DFT results

beryllium selenide in P4/nmm, #129, under uniaxial strain of +0.5% in the [100] direction by HSE06+D3 → average volume per atom 18.7 Å^3/atom
AlAuS2 in R-3m, #166, ε_biax = +1% in the (0001) plane by r²SCAN → average volume per atom 19.7 Å^3/atom
Sn3C in P63mc by rev-vdW-DF2 → average volume per atom 25.2 Å^3/atom
PtNiGe in F-43m, #216 by SCAN → average volume per atom 14.6 Å^3/atom
ordered Ca0.5Sr0.5Se0.5Te0.5 in R3m, #160 by SCAN+rVV10 → average volume per atom 31.3 Å^3/atom
lead(IV) sulfide in I4/mcm, #140, under uniaxial strain of +1.2% in the [100] direction by r²SCAN → average volume per atom 23.9 Å^3/atom
SrThRbCsS4 in P2/m, #10 by HSE06 → average volume per atom 31.5 Å^3/atom
CdGa2O4 in P-42m, -1.2% biaxial strain in the (001) plane by GGA-PBEsol → average volume per atom 13.8 Å^3/atom
ZnLaSi in P6_3/mmc, #194 by LDA → average volume per atom 21.4 Å^3/atom
L12 Pd3Ti in Pm-3m, #221, under uniaxial strain of +3% in the [111] direction by CHGNet 0.3.0 (machine-learned potential) → average volume per atom 15.4 Å^3/atom; vs measured: unstrained Pd3Ti (Pm-3m): volume 13.94 Å³/atom (diffraction)
Mg3SnO in Pm-3m by GGA-PBEsol → average volume per atom 16.4 Å^3/atom
As5P3 in P3m1, #156 by vdW-DF-cx (remark: doubtful: it relaxed to a cell whose proportions differ from the given one's by over 8%) → average volume per atom 22.4 Å^3/atom